PBEsol predicts that ordered InP$_{0.75}$As$_{0.25}$ in P3m1 has a calculated band gap of 0.3 eV.
PBEsol0+SOC predicts that Mg$_3$Hg$_3$Se$_5$Te in P3m1 has a calculated band gap of 0.6 eV.
Experiment gives unstrained SnO2 (P42/mnm) a band gap of 3.6 eV (300 K, optical). r²SCAN gives tetragonal rutile SnO$_2$ (-3% uniaxial deformation along [001], cell otherwise fixed) a calculated band gap of 2.2 eV.
HSE06 gives Mg$_2$GaGe in C2 a calculated band gap of 0.0 eV.
HSE06 predicts that YZrIr$_2$Al in I-4m2 (+2.4% uniaxial deformation along [001]) has a calculated band gap of 0.0 eV.
r²SCAN gives Mg$_3$Rh$_2$Ni in Cmmm a calculated band gap of 0.0 eV.
HSE06 gives KTl$_2$TaO$_4$ in Cm a calculated band gap of 4.0 eV.
DSH+SOC gives YScIn$_2$N$_4$ in I4/mmm (pressure: 8 GPa) a calculated band gap of 1.2 eV.
As measured, ZnSnO3 (R-3) has an optical gap of 3.7 eV (at an unstated temperature, by optical absorption). HSE06 gives ZnSnO$_3$ in Amm2 a calculated band gap of 2.2 eV.
AK13 predicts that Pb$_2$Ge$_2$S$_3$Se in R-3m (constrained to the Pb$_2$Sn$_2$S$_3$Se lattice) has a calculated band gap of 1.3 eV.
LDA predicts that Zr$_5$TaIr$_2$ in P-4m2 (constrained to the Ti$_5$TaIr$_2$ lattice) has a calculated band gap of 0.0 eV.
r2SCAN+D3(BJ) predicts that As$_2$OS$_2$ in P4/nmm has a calculated band gap of 0.0 eV.
HSE06 predicts that ordered InP$_{0.8}$As$_{0.2}$ in Imm2 has a calculated band gap of 1.2 eV.
HSEsol+SOC predicts that Ba$_2$SrCa$_7$Cd$_2$ in I4mm has a calculated band gap of 0.0 eV.
M08-HX gives Mg$_2$Sn$_3$S$_3$Se$_2$ in R-3m a calculated band gap of 2.1 eV.
HSE06 gives HfNb$_3$P$_4$ in Pm-3m a calculated band gap of 0.0 eV.
DD-RSH-CAM predicts that CdMgSSe in Cm has a calculated band gap of 3.4 eV.
HSE06 gives InGa$_2$Sb$_3$ in Imm2 a calculated band gap of 0.5 eV.
PBEsol+SOC predicts that GdRu$_2$ in Fd-3m (remark: not the ground state) has a calculated band gap of 0.0 eV.
rVV10 predicts that ReTe$_2$ in P-6m2 has a calculated band gap of 0.0 eV.
evGW0@r2SCAN predicts that BTe in P-3m1 has a calculated band gap of 2.5 eV.
HISS gives SrOBr in C2/m (pressure: 6 GPa) a calculated band gap of 5.4 eV.
DD-RSH-CAM gives Cs4BeSb2 in R-3m (on the lattice of Cs4BeAs2) a calculated band gap of 2.6 eV.
PBEsol gives LaGaSi$_2$ in P-3m1 (constrained to the LaAlSi$_2$ lattice) a calculated band gap of 0.0 eV.
PBEsol0 gives LuAlTa$_2$O$_8$ in Cmmm a calculated band gap of 4.8 eV.
HSE06 predicts that GdCo2IrPt2 in Imma (remark: doubtful: the cell isn't fully relaxed) has a calculated band gap of 0.0 eV.
r2SCAN+D3(BJ) gives CTe$_2$ in Pa-3 a calculated band gap of 1.5 eV.
Experiment gives SnPbS2 (Pnma) an optical gap of 1.05 eV. r2SCAN0+SOC predicts that SnPbS$_2$ in Pm (remark: doubtful: the cells may differ in a second way, such as a distortion that only some of them made, so their differences needn't come from the stated change) has a calculated band gap of 1.3 eV.
r2SCAN0 gives La3Au3SbP2H3 in R3 a calculated band gap of 1.4 eV.
M05 gives Sr$_2$Ca$_2$IBr$_7$ in Cm a calculated band gap of 6.4 eV.
In the lab, unstrained CdP2 (phase not stated) shows a band gap of 2.02 eV. HSE06 predicts that CdP$_2$ in I4$_1$22 (constrained to the CdAs$_2$ lattice) has a calculated band gap of 0.9 eV.
sX-LDA predicts that Cs$_2$Sr$_2$PAs in P4mm has a calculated band gap of 1.2 eV.